At the HSE06 hybrid DFT level, MgC2 in P4_2/mnm shows a calculated min. direct gap of 3.948 eV.
According to PET-MAD-S 1.6 (machine-learned potential), Nb5Ti in C2/m has a formation enthalpy of 0.00 eV atom⁻¹.
At the mBJ level, HfSn2GeO8 in Cmm2 shows a hole effective mass m_h* harmonically averaged over directions of 2.012 m_e.
According to TM, NiAs-type ScTe in P63/mmc (+3% uniaxial strain along [11-20]) has a density of states within about 0.2 eV of the Fermi energy of 0.786 states/eV per atom and a stress along the uniaxial loading direction (positive for tension) of 1.978 GPa.
According to PBE0, CuLaO2 in P6_3/mmc has a calculated min. direct gap of 4.739 eV.
At the r2SCAN meta-GGA level, AuMoZr2 in P4/mmm shows a density of states within about 0.2 eV of the Fermi energy of 0.751 states/eV per atom and a mean Fermi velocity ⟨v_F⟩ of 4.120 10⁵ m/s.
According to HSE06 hybrid DFT, ordered In0.75Al0.25As in I-42m has a calculated band gap of 0.95 eV.
According to HSE06 hybrid DFT, BaTeO3 in P2_1/m has a calculated band gap of 3.90 eV. In experiments on it, the band gap is 3.7 eV (powder, diffuse reflectance).
At the r2SCAN meta-GGA level, Ru5Ti3 in P-6m2 shows a density of states within about 0.2 eV of the Fermi energy of 1.228 states/eV per atom.
At the r²SCAN+rVV10 level, Pb2SrO2I2 in C2/m shows a calculated min. direct gap of 2.909 eV.
At the WC level, Ba2CsF5 in I4/mmm shows an atomic volume of 21.5 Å^3/atom.
At the r2SCAN meta-GGA level, PdNiLaAs2 in I-4m2 (+1% biaxial strain in the (110) plane) shows a frequency of the lowest Γ-point optical mode (negative values denote imaginary frequencies) of -38.91 cm^-1.